Calculated properties

According to GGA-PBE, wurtzite zinc sulfide (space group P6$_{3}$mc, #186) has a calculated widest gap near the Fermi level of 2.083 eV and a calculated gap between filled and empty levels of 2.083 eV. In experiments on it, the band gap is 3.91 eV (2H, 2 K, gap at Gamma).
According to HSE06@PBE, antimony incorporated on the zirconium sublattice ($\mathrm{Sb_{Zr}}$) in monoclinic HZO (space group C2/m, #12) (25% Sb doping) has a calculated widest gap near the Fermi level of 3.076 eV, a calculated gap between filled and empty levels of 0.879 eV, a net spin moment of the cell of 0.982 μB and a largest spin moment on one atom of 0.223 μB.
At the HSE06@PBE level, trigonal MgCd$_{2}$ZnS$_{4}$ (space group P3m1, #156) shows a calculated widest gap near the Fermi level of 2.547 eV and a calculated gap between filled and empty levels of 2.547 eV.
At the rev-vdW-DF2 level, Mo4SSe4Te3 (space group P3m1) shows a calculated widest gap near the Fermi level of 0.332 eV and a calculated gap between filled and empty levels of 0.332 eV.
At the GGA-PBEsol level, arsenic incorporated on the tellurium sublattice ($\mathrm{As_{Te}}$) in hexagonal zinc telluride (space group P6$_{4}$22, #181) (16.7% As doping) shows a calculated widest gap near the Fermi level of 0.294 eV and a calculated gap between filled and empty levels of 0.000 eV. As measured, undoped ZnTe (phase not stated) has a band gap of 2.37 eV (80 K, direct).
According to r2SCANh, a neutral silicon vacancy ($\mathrm{V_{Si}}$) in orthorhombic zirconium silicate (space group Imm2, #44) (36-atom supercell) has a calculated widest gap near the Fermi level of 4.115 eV and a calculated gap between filled and empty levels of 4.115 eV. When undoped ZrSiO4 (body-centred tetragonal, I41/amd) is measured, the band gap is 6.5 eV (approximate).
At the vdW-DF-C09 level, Al2GaInO6 (space group R3, No. 146) shows a calculated widest gap near the Fermi level of 3.143 eV and a calculated gap between filled and empty levels of 3.143 eV.
According to GGA-PBEsol, gallium incorporated on the zinc sublattice ($\mathrm{Ga_{Zn}}$) in orthorhombic MgZnO$_{2}$ (space group Pmc2$_{1}$, #26) (25% Ga doping) has a calculated widest gap near the Fermi level of 1.667 eV and a calculated gap between filled and empty levels of 0.000 eV. In experiments on Mg0.5Zn0.5O (alloy), the band gap is 4.5 eV (film).
According to GGA-PBEsol, a neutral Xe interstitial in HfWO5 (space group Pmc21) (28-atom cell) has a calculated widest gap near the Fermi level of 2.290 eV and a calculated gap between filled and empty levels of 2.290 eV.
According to HSE06@PBE, orthorhombic HfZr$_{3}$O$_{8}$ (space group Amm2, #38) has a calculated widest gap near the Fermi level of 6.150 eV and a calculated gap between filled and empty levels of 6.150 eV.
At the LDA level, InGaS2 (space group R3m) shows a calculated widest gap near the Fermi level of 0.805 eV and a calculated gap between filled and empty levels of 0.805 eV.
At the PBE+D3(BJ) level, tellurium incorporated on the iodine sublattice ($\mathrm{Te_{I}}$) in orthorhombic antimony selenoiodide (space group Pnma, #62) (25% Te doping) shows a calculated widest gap near the Fermi level of 1.004 eV and a calculated gap between filled and empty levels of 0.000 eV. In the lab, undoped SbSeI (Pnma) shows a band gap of 1.7 eV (powder, diffuse reflectance).
According to GGA-PBE, a neutral antimony vacancy ($\mathrm{V_{Sb}}$) in orthorhombic Al$_{3}$AsSb$_{2}$ (space group Imm2, #44) (30-atom supercell) has a calculated widest gap near the Fermi level of 0.477 eV and a calculated gap between filled and empty levels of 0.000 eV.
At the PBE+D3(BJ) level, neutral interstitial selenium ($\mathrm{Se_{i}}$) in 2H-tungsten diselenide (24-atom supercell) shows a calculated widest gap near the Fermi level of 0.460 eV and a calculated gap between filled and empty levels of 0.460 eV. In experiments on undoped WSe2 (layer-type, P63/mmc), the band gap is 1.2 eV.
At the r²SCAN level, 4H-SiC (space group P63mc) shows a calculated widest gap near the Fermi level of 2.598 eV and a calculated gap between filled and empty levels of 2.598 eV. When it is measured, the band gap is 3.3 eV (4H).
At the GGA-PBE level, orthorhombic BC$_{2}$N (space group Pmm2, #25) shows a calculated widest gap near the Fermi level of 1.718 eV and a calculated gap between filled and empty levels of 1.718 eV. As measured, BC2N (phase not stated) has a band gap of 2.1 eV (indirect, high-resolution EELS).